DFT results

With PBE+D3, we obtain for cubic CdF2 an E_form of -2.19 eV atom⁻¹. In the lab, it shows a formation enthalpy of -700.4 kJ/mol (C1 (fluorite), 298.15 K).

Calculations on CuLaOSe (space group P4/nmm) with PBE0 yield an E_form of -2.23 eV atom⁻¹.

Calculations on InF3 (space group R-3c) with MS2 yield a unit-cell parameter a of 5.382 Å and a length of lattice vector c of 14.479 Å. When it is measured, a = 5.41, c = 14.377 Å (diffraction).

Calculations on C15 Mo2Hf with r²SCAN+D4 yield a unit-cell parameter a of 7.537 Å. Measurements on Mo2Hf (Fd-3m) find a = 7.577 Å (diffraction).

Calculations on AlV4S8 (space group F-43m) with RPBE yield an E_form of -0.92 eV atom⁻¹.

With r²SCAN, we obtain for B2 MgLa (space group Pm-3m) a V/N of 31.5 Å^3/atom. In the lab, it shows a volume of 31.29 Å³/atom (diffraction).

With r²SCANh, we obtain for Tb2Ba3P4S16 (space group Pbcn) (remark: 4f levels left out) a calculated band-gap energy of 3.38 eV.

With AM05, we obtain for CsCl-type CsBr (space group Pm-3m) a second-order elastic constant C33 of 27.0 GPa, a second-order elastic constant C44 of 4.9 GPa and a second-order elastic constant C66 of 4.9 GPa. In experiments on it, the C44 is 7.5 GPa (single crystal, 293 K, ultrasonic).

Calculations on CoLaGe3 (space group I4mm) with BEEF-vdW yield a spin moment at the Co site of 0.00 Bohr magnetons.

Calculations on fcc Ni with optB88-vdW yield a second-order elastic constant C33 of 281 GPa, a second-order elastic constant C44 of 124 GPa and a second-order elastic constant C66 of 124 GPa. Experiment gives Ni (Fm-3m) a C44 of 125 GPa (fcc).

Calculations on Pt3Ho (space group Pm-3m) with SCAN yield an E_form of -1.19 eV atom⁻¹.

With QSGW, we obtain for NaInTe2 (space group I4/mcm) (on the r2SCAN+rVV10 structure) a calculated band-gap energy of 1.97 eV.

Calculations on kesterite SnZnCu2S4 with PBE0 yield a V/N of 20.2 Å^3/atom. Measurements on it find a volume of 20.02 Å³/atom (293 K, diffraction).

Calculations on cubic Li2S with LAK yield a V/N of 15.4 Å^3/atom. In experiments on it, the volume is 15.62 Å³/atom (diffraction).

Calculations on Pd3Gd (space group Pm-3m) with PBE0 yield a spin moment at the Gd site of 7.03 Bohr magnetons.

Calculations on calcite-type FeCO3 with B3LYP yield a calculated band-gap energy of 3.77 eV.